monoclinic ordered Al0.75In0.25P0.5Sb0.5 (space group Cm) was studied in PBE, where its closest atom–atom distance equals 2.361 Å.
TiTa6 (space group R-3) was studied in vdW-DF-cx, where its DOS near E_F (about ±0.4 eV) equals 1.389 states/eV per atom.
Within PBEsol, orthorhombic NaLi3AgCl3Br2 (space group Imm2) (remark: doubtful) is found to have a hole effective mass (harmonic mean over directions) of 1.487 m_0.
Mg2CdZn3O6 (space group P31m) was studied in PBE, where its electron band mass equals 0.21 m_0.
K_Na in rhombohedral ordered Na0.5Li0.5Ta0.5Nb0.5O3 (space group R3) (1 in 4) was studied in SevenNet-0+D3(BJ) (machine-learned potential), where its substitution energy E_sub equals 0.49 eV.
Within r2SCAN, Li4Ti2SiGeO10 (space group P-4m2) is found to have a calculated E_gap of 3.97 eV.
Within WC, O_N (site 2 of 4) in trigonal TiMoN2 (space group P3m1) (25% O) (remark: doubtful: the average over energy may be far from the value at the Fermi level itself, and can even change the other way) is found to have a DOS near E_F (about ±0.4 eV) of 0.512 states/eV per atom.
monoclinic GeSSe (space group Pc) was studied in LDA, where its Ge–neighbour distance averaged over the 4 closest atoms equals 2.293 Å.
Within PBE, a (100)-oriented orthorhombic NiPtGeSi surface (space group Pmn21) (7.1 Å film) is found to have a DOS near E_F (about ±0.2 eV) of 0.422 states/eV per atom.
The (001) surface of orthorhombic BaCl2 (space group Pnma) (9.4 Å film) was studied in PBEsol, where its ionization potential (IP) equals 6.86 eV.
Zn3S2Se (space group I-4m2) (under -1.5% of biaxial strain in the (001) plane) was studied in HSE06@PBE, where its calculated widest gap in the density of states around E_F equals 2.935 eV and its calculated highest occupied to lowest unoccupied eigenvalue gap equals 2.935 eV.
Within HSE06@PBE, the (100) surface of β-GaAlO3 (space group C2/m) (11.8 Å film) is found to have a calculated E_gap of 4.74 eV. When GaAlO3 (alloy, R-3c) is measured, the band gap is 6.45 eV (film, XPS energy-loss onset).
A sheet of HfSnS3Se was studied in HSE06 (remark: doubtful: it includes the strain energy of another functional's geometry), where its enthalpy of mixing from the two-dimensional end members Sn2S3Se and Hf2S3Se of the same structure type equals 56.04 meV per atom.
F_O in α-quartz SiO2 (space group P3221) (1 in 18) was studied in PBEsol, where its cell spin magnetic moment equals 1 μ_B and its maximum local spin moment equals 0.094 μ_B.
C54-TiSi2 was studied in PBEsol, where its lattice parameter a equals 4.757 Å, its lattice parameter b equals 8.169 Å, its cell length c equals 8.509 Å, its crystal density equals 4.179 g/cm3, its average nearest-neighbor distance ⟨d_NN⟩ equals 2.524 Å and its closest atom–atom distance equals 2.517 Å. In the lab, it shows a = 4.8, b = 8.27, c = 8.55 Å (quoted from Rosenkranz and Frommeyer, on the paper's own axes) and a density of 3.9 g/cm³ (orthorhombic).
Within PBE, Ag_Cd (next to 3 S and 3 Se) in trigonal Cd4Mg2S3Se3 (space group P-3m1) (8.33% Ag) (remark: doubtful) is found to have a DOS near E_F (about ±0.4 eV) of 0.167 states/eV per atom.
rhombohedral SnBiSbTe4 (space group R3m) was studied in HSE06, where its calculated direct gap E_g,dir equals 0.493 eV.
Within PET-OMat-S (machine-learned potential), TiTa7Al2C6 (space group P3m1) is found to have a G_H of 147.5 GPa, a modulus of elasticity (Hill average) of 362.0 GPa, a stiffness matrix element C11 of 414.6 GPa, a stiffness matrix element C12 of 124.1 GPa, a stiffness matrix element C13 of 134.8 GPa and a stiffness matrix element C33 of 373.9 GPa.
a (11-20)-oriented rhombohedral AlCu surface (space group R-3m) (7.0 Å film) was studied in PET-OMat-S (machine-learned potential), where its E_surf equals 1.23 J m⁻².
Within vdW-DF, rhombohedral AuAg (space group R-3m) is found to have a DOS near E_F (about ±0.2 eV) of 0.283 states/eV per atom and a mean Fermi speed of 13.74 10⁵ m/s.
Within r2SCAN, Cr_Si in sillimanite (Al2SiO5) (1 in 4) is found to have a lattice parameter a of 7.711 Å, a lattice parameter b of 5.813 Å, a cell length c of 7.533 Å, a mean dopant-site bond length (CN = 4) of 1.764 Å and a relative change in volume per atom of 1.796 %.
Within MACE-MPA-0+D3(BJ) (machine-learned potential), a (100)-oriented tetragonal ordered Sn0.5Si0.5O2 surface (space group P-421m) (4.5 Å film) is found to have an E_surf of 0.71 J m⁻².
rhombohedral ordered In0.25Ga0.5Al0.25As (space group R3m) was studied in PBE, where its lattice parameter a equals 4.140 Å, its cell length c equals 40.65 Å, its crystal density equals 4.797 g/cm3, its average nearest-neighbor distance ⟨d_NN⟩ equals 2.506 Å and its closest atom–atom distance equals 2.478 Å.
The (110) surface of PtAl (space group P4/mmm) (11.4 Å film) was studied in PBE, where its work function Φ equals 4.70 eV.